Simulation summary

Ba2RhTaO6 [Fm-3m] was studied in DFT (r2SCAN), where its elastic shear modulus equals 103 GPa and its elastic modulus (E) equals 259 GPa.
Within r2SCAN+rVV10, RuTeS [P2_13] is found to have an E_form of -0.5 eV/atom.
Pr2SiO4Te [Pbcm] was studied in G0W0@r2SCAN, before the exciton (remark: 4f levels left out), where its calculated Eg (G0W0, no excitonic correction) equals 3.69 eV.
Within DFT (r2SCAN), the (10-11) surface of Ba2BiTaO6 [R-3] is found to have a surface energy per unit area of 0.7 J/m².
ReO3-type uranium trioxide was studied in r2SCANh, where its average volume per atom equals 18 Å3/atom. In experiments on it, the volume is 18.06 Å³/atom (diffraction).
Within DFT (r2SCAN), the (11-20) surface plane of W2Be3Si [P6_3/mmc] is found to have a workfunction of 4.9 eV.
Within DFT (r2SCAN), PmCo2Si2 [I4/mmm] is found to have an average volume per atom of 15 Å3/atom.
Within DFT (r2SCAN), Ag2CuPO4 [P1] is found to have a smallest principal value of the conduction-band effective mass tensor of 0.49 m_e, an electron effective mass in the heaviest direction of 2.06 m_e, a vertical energy gap from the conduction band edge to the next band up of 3.94 eV, a minimum CB to CB+1 separation ΔE_min around the CBM of 3.56 eV, a magnitude of the exchange splitting of the conduction band edge of 0.00 eV and a mh* along the lightest direction of 1.83 m_e.
NaTi2Cl6 [C2/m] was studied in r2SCAN+U, where its E_form equals -1.9 eV/atom.
NaLiBiSbSe4 [P2/m] was studied in r2SCAN+rVV10, where its E_form equals -0.8 eV/atom.
Ag23CdCAs7S32 [P1] was studied in r2SCANh, where its E_form equals -0.2 eV/atom.
Within r2SCAN+rVV10, a neutral vacant Cd site in MgHg2CdTe4 [I-42m] (at the Cd-rich extreme) is found to have a defect formation energy of 2.5 eV.
Within DFT (r2SCAN), the (100) surface plane of BeB10C4 [C2] is found to have a surface energy per unit area of 2.4 J/m².
Zr7PtB8N2 [P-6m2] was studied in DFT (r2SCAN), where its compression modulus equals 232 GPa.
Pt8Ag [P-31m] was studied in DFT (r2SCAN), where its E_form equals 0.0 eV/atom.
potassium triniobate [P2_1/m] was studied in hybrid DFT (HSE06), where its calculated smallest direct gap equals 4.28 eV, its calculated energy gap including spin-orbit interaction equals 3.95 eV, its ρ equals 4.09 g/cm^3 and its energy relative to the most stable decomposition products equals 27 meV per atom. Measurements on KNb3O8 (Cmcm) find an optical gap of 3.06 eV (solid-state synthesis, photocatalyst powder).
Ca3AuAl3Ge2 [P-62m] was studied in r2SCAN+rVV10, where its average volume per atom equals 20 Å3/atom.
Al2Si34C35O [Amm2] was studied in HSEsol, where its calculated bandgap energy equals 2.0 eV.
Within r2SCAN+rVV10, TiGeSe3 [Fddd] is found to have a ρ of 5.14 g/cm^3, an energy relative to the most stable decomposition products of 40 meV per atom and an E_coh of 4.26 eV/atom.
Within hybrid DFT (HSE06), brucite magnesium hydroxide is found to have a calculated smallest direct gap of 6.45 eV.
The (111) surface plane of Nb2Co3Rh3 [Im-3m] was studied in DFT (r2SCAN), where its workfunction equals 4.8 eV.
ZrTc4Ge2 [C2/m] was studied in DFT (r2SCAN), where its E_form equals -0.2 eV/atom.
thallium(I) orthovanadate [Imm2] was studied in hybrid DFT (HSE06), where its calculated smallest direct gap equals 3.43 eV and its calculated energy gap including spin-orbit interaction equals 3.01 eV.
Within DFT (r2SCAN), Y4Ir3 [I-43d] is found to have a compression modulus of 101 GPa.
Y7V8O24 [P1] was studied in DFT (r2SCAN), where its calculated bandgap energy equals 0.2 eV.
Within DFT (r2SCAN), ZrNbSi [I4/mmm] is found to have an elastic shear modulus of 65 GPa.
Sr3GeO5 [P4/ncc] was studied in r2SCAN+rVV10, where its compression modulus equals 60 GPa.
The (102) surface plane of Hg3BeS4 [I-42m] was studied in DFT (r2SCAN), where its surface energy per unit area equals 0.3 J/m².
V6NiGe [Pm-3] was studied in DFT-PBEsol, where its elastic shear modulus equals 93 GPa and its elastic modulus (E) equals 243 GPa.
Within r2SCAN+rVV10, gallium(III) sulfide [Cmc2_1] is found to have an E_form of -0.8 eV/atom. Experimentally, Ga2S3 (Cc) has a formation enthalpy of -516 kJ/mol (298 K, thermochemical tables).
Mg2Pt13Ag5 [C2/m] was studied in DFT (r2SCAN), where its E_form equals -0.3 eV/atom.
epsilon1-Cu3Ge [Pmmn] was studied in OFR2, where its average volume per atom equals 12 Å3/atom.